{"formula": "ordered W0.5Mo0.5N", "sg": "P-6m2", "case": "-2.4% biaxial strain parallel to (0001)", "xc": "DFT-PBEsol", "volume [Å³ per atom]": 10}
{"formula": "C16 Zr2Ni", "case": "+1.5% biaxial strain parallel to (100)", "xc": "DFT-r2SCAN", "volume [Å³ per atom]": 18, "experimental value": "unstrained Zr2Ni (I4/mcm): volume = 18.32 Å³/atom (diffraction)"}
{"formula": "Pb2MnMoO6", "sg": "C2/m", "xc": "PBE+U", "volume [Å³ per atom]": 14}
{"formula": "ordered Mo0.75W0.25S2", "sg": "Imm2", "case": "+1.5% uniaxial deformation along [100]", "xc": "GFN1-xTB (tight binding)", "remark": "doubtful: it relaxed to a cell whose proportions differ from the given one's by over 8%", "volume [Å³ per atom]": 18}
{"formula": "CoCdZn4O6", "sg": "R3", "xc": "CHGNet 0.3.0 (machine-learned potential)", "volume [Å³ per atom]": 13}
{"formula": "zinc blende ZnSe", "xc": "PBEsol+D3(BJ)+SOC", "volume [Å³ per atom]": 22, "experimental value": "volume = 22.76 Å³/atom (diffraction)"}
{"formula": "TiAgAl", "sg": "P3m1", "xc": "DFT-PBEsol", "volume [Å³ per atom]": 16}
{"formula": "PbVO4", "sg": "I41/amd", "xc": "DFT-PBE", "volume [Å³ per atom]": 15}